Simulation summary

Hf3NiSi4 [Pm], on the lattice of Ti3NiSi4; DFT-PBE; density of states within about 0.2 eV of the Fermi energy: 0.396 states/eV per atom
ordered In<sub>0.25</sub>Ga<sub>0.5</sub>Al<sub>0.25</sub>As [Cm, no. 8], [001] axis strained by +1.5%, remaining dimensions unchanged; TASK; average electron effective mass: 0.10 mₑ
intermetallic PtFe<sub>5</sub> [P-3m1, no. 164], lattice fixed to that of PtCu<sub>5</sub>; DFT-PBE; density of states within about 0.2 eV of the Fermi energy: 1.996 states/eV per atom; spin polarization around the Fermi energy: 6.83 %; maximum site-projected spin moment: 2.111 μ_B
lithium gold oxide LiAuO [Fddd, no. 70]; DFT-PBE; volume: 13 A^3/atom
zirconium titanium vanadium silicide Zr<sub>2</sub>TiVSi<sub>4</sub> [Pmm2, no. 25]; LAK (remark: doubtful: it includes the strain energy of another functional's geometry); E<sub>form</sub>: -0.4 eV per atom
SnTiS<sub>2</sub>Se<sub>2</sub> [C2/m, no. 12], +1% [010] uniaxial strain; DFT-PBEsol; calculated energy band gap: 0.0 eV
lead iron niobium oxide Pb<sub>2</sub>FeNbO<sub>6</sub> [P4/mmm, no. 123], lattice fixed to that of Ba<sub>2</sub>FeNbO<sub>6</sub>; DFT-r2SCAN; density of states within about 0.2 eV of the Fermi energy: 0.102 states/eV per atom; spin polarization around the Fermi energy: -59.28 %; maximum site-projected spin moment: 4.072 μ_B [experiment: unstrained PbFe0.5Nb0.5O3 (alloy, rhombohedral perovskite, R3): ordered moment = 0.8 μB (polycrystal, for Fe, 77 K, neutron diffraction)]
TaMo3S8 [P-6m2], -1.5% biaxial strain in the (0001) plane; GFN1-xTB (tight binding) (remark: doubtful: it relaxed to a cell whose proportions differ from the given one's by over 8%); density of states within about 0.4 eV of the Fermi energy: 0.209 states/eV per atom; total energy per atom referenced to zero strain: 4.701 meV atom⁻¹; direction-averaged in-plane stress σ<sub>ip</sub> (positive for tension): -3.024 GPa
lead aluminum hafnium oxide PbAl<sub>2</sub>HfO<sub>6</sub> [P4/mmm, no. 123]; DFT (LDA) (remark: doubtful: it includes the strain energy of another functional's geometry); E<sub>form</sub>: -2.8 eV per atom
ZrCrN2 [P-3m1]; DFT-r2SCAN (remark: not the ground state); density of states within about 0.2 eV of the Fermi energy: 0.245 states/eV per atom; avg. Fermi velocity v<sub>F</sub>: 5.272 10⁵ m/s; spin polarization around the Fermi energy: 21.52 %; maximum site-projected spin moment: 2.287 μ_B
ordered In<sub>1.5</sub>Ga<sub>0.5</sub>NAs [P-4m2, no. 115]; PET-OMAD-S (machine-learned potential); volume: 20 A^3/atom
β-indium monoselenide, -4.5% (0001) biaxial strain; PBE+D3; average electron effective mass: 0.11 mₑ [experiment: unstrained InSe (phase not stated): electron mass = 0.143 m_e]
As2Te3, sheet, +4.8% biaxial strain in its plane; DFT-PBE; EA: 4.8 eV
Cd<sub>3</sub>F<sub>2</sub>Br<sub>2</sub>Cl<sub>2</sub> [Fmmm, no. 69], [010] axis strained by +2%, remaining dimensions unchanged; HSE06@PBE; calculated energy band gap: 3.4 eV
MoTaS<sub>2</sub>Se<sub>2</sub> [P3m1, no. 156]; AM05 (remark: doubtful: it includes the strain energy of another functional's geometry); E<sub>form</sub>: -0.8 eV per atom
RuCoNiSi6 [P3m1]; DFT-PBE (remark: doubtful: it includes the strain energy of another functional's geometry); E<sub>form</sub>: -0.4 eV per atom
BaB2ZrO6 [R-3]; PET-MAD-S 1.6 (machine-learned potential); volume: 13 A^3/atom [experiment: BaB2ZrO6 (R3c): volume = 13.07 Å³/atom (diffraction)]
ordered Ta<sub>0.25</sub>Nb<sub>0.75</sub>P [C2, no. 5]; PET-OMAD-S (machine-learned potential); Hill shear modulus: 96.44 GPa; polycrystalline Young's modulus (Hill): 246.1 GPa; Poisson's ratio (Hill): 0.276; longitudinal acoustic velocity (polycrystalline average): 6.320 km/s; isotropic aggregate V<sub>S</sub>: 3.517 km/s; Debye temperature Θ<sub>D</sub> from the average sound velocity: 467.3 K
Ti2Se3S [Cm]; DFT (LDA); density of states within about 0.2 eV of the Fermi energy: 0.259 states/eV per atom
WGePbO<sub>6</sub> [P2, no. 3], at 0.5 GPa; DFT-PBEsol; volume: 19 A^3/atom
Ca2TiZrO6 [P4/mmm], on the lattice of Pb2TiZrO6; DFT (LDA); calculated lowest direct band-gap energy E<sub>dir</sub>: 2.336 eV
silver antimonate [R-3, no. 148], lattice fixed to that of KSbO<sub>3</sub>; DFT-PBE; average nearest-neighbor distance: 2.105 Å; average nearest-neighbor distance at the 3-coordinate Ag site: 2.362 Å
ordered In<sub>0.5</sub>Ga<sub>0.5</sub>Bi [P-4m2, no. 115]; PET-MAD-S 1.6 (machine-learned potential); volume: 35 A^3/atom
TiNi4As2 [P42/mnm], +1.5% uniaxial strain along [110]; DFT-PBEsol; average strain perpendicular to the loading direction: -0.479 %